Calculated properties

With DFT (PBEsol), we obtain for marcasite-type OsSb2 a theoretical Eg^dir of 0.777 eV. Calculations on γ-InSe (R3m) (-1.2% (0001) biaxial strain) with HSE06+D3(BJ) yield a theoretical Eg^dir of 1.403 eV. As measured, unstrained InSe (rhombohedral, R3m) has a smallest direct gap of 1.35 eV. With hybrid DFT (HSE06), we obtain for Zn5Hg2MgTe8 (P3m1) a theoretical Eg^dir of 1.157 eV. Calculations on SnBr2 (C2/m) (-0.75% [100] uniaxial strain) with DD-PBE0+SOC yield a theoretical Eg^dir of 2.904 eV. When unstrained SnBr2 (Pnma) is measured, the band gap is 3.4 eV (powder, 300 K, diffuse reflectance). Calculations on ZrSrN2 (P4/nmm) with GW (G₀W₀@PBE) yield a theoretical Eg^dir of 2.207 eV. With DFT (r2SCAN), we obtain for WSrMg2O6 (C2/m) (keeping the Cd2SrWO6 lattice) a theoretical Eg^dir of 2.769 eV. Calculations on hexagonal CdTe ([11-20], [1-100] shear strain component = +1.5%) with DFT (LDA) yield a theoretical Eg^dir of 0.718 eV. In experiments on CdTe (wurtzite, P63mc), the band gap is 1.53 eV (nanostructure, micro-photoluminescence). Calculations on Mg2AgGaTe4 (I-42m) (+4.5% uniaxial strain along [001], other dimensions held) with DFT (PBEsol) yield a theoretical Eg^dir of 1.041 eV. With DFT (r2SCAN), we obtain for Lu4Ca3O9 (R32) a theoretical Eg^dir of 3.906 eV. Calculations on GaScIn2N4 (Cm) with hybrid DFT (HSE06) yield a theoretical Eg^dir of 2.603 eV. Calculations on Al2AgS3I (Cm) (keeping the AgGa2S3I lattice) with DD-r²SCANH yield a theoretical Eg^dir of 3.730 eV. With rVV10, we obtain for α-GeSe (Pnma) (ε = +1% along [010], all other strain components zero) a theoretical Eg^dir of 0.881 eV. Experiment gives unstrained GeSe (Pnma) a smallest direct gap of 1.15 eV (single crystal, room-temperature absorption). With Hartree-Fock, we obtain for chalcopyrite ZnGeAs2 (I-42d) (+3.6% biaxial strain in (001), no Poisson relaxation) a theoretical Eg^dir of 5.814 eV. Experiment gives unstrained ZnGeAs2 (I-42d) a band gap of 1.15 eV. Calculations on In2MgO4 (Cmcm) with DFT (r2SCAN) yield a theoretical Eg^dir of 2.202 eV. Calculations on PtS (P42/mmc) (-1.5% (100) biaxial strain) with M11 yield a theoretical Eg^dir of 6.549 eV. Measurements on unstrained PtS (tetragonal, B17, P42/mmc) find an optical gap of 0.8 eV (polycrystal). Calculations on Ca2Sr2BaO5 (C2/m) with hybrid DFT (HSE06) yield a theoretical Eg^dir of 4.563 eV. Calculations on ZnMg3O4 (C2/m) with hybrid DFT (HSE06) yield a theoretical Eg^dir of 5.632 eV. With hybrid DFT (HSE06), we obtain for SnGeSi (C2/m) (-2.4% biaxial strain in (100), no Poisson relaxation) a theoretical Eg^dir of 0.899 eV, a strain energy per atom of 16.25 meV/atom and an average in-plane stress (tensile positive) of -4.485 GPa. Calculations on SnIr3Ti3Li3Si2 (Imm2) (+1.5% (100) biaxial strain) with DSH yield a theoretical Eg^dir of 1.771 eV. Calculations on Li2TaBiO6 (R3) (+1.5% biaxial strain in the (0001) plane, other dimensions held) with hybrid DFT (HSE06) yield a theoretical Eg^dir of 3.121 eV. Calculations on TiSi2O6 (P-31m) with hybrid DFT (HSE06) yield a theoretical Eg^dir of 4.173 eV. With RS-DDH, we obtain for KRbMg3GeP4 (P2) (+2.4% uniaxial strain along [001]) a theoretical Eg^dir of 2.265 eV. Calculations on HgAg2GeSe4 (I-42m) (keeping the K2HgGeSe4 lattice) with DFT (r2SCAN) yield a theoretical Eg^dir of 0.656 eV. Calculations on delafossite CuAlO2 (R-3m) (-3% biaxial strain in the (11-20) plane) with DD-RSH-CAM yield a theoretical Eg^dir of 5.028 eV.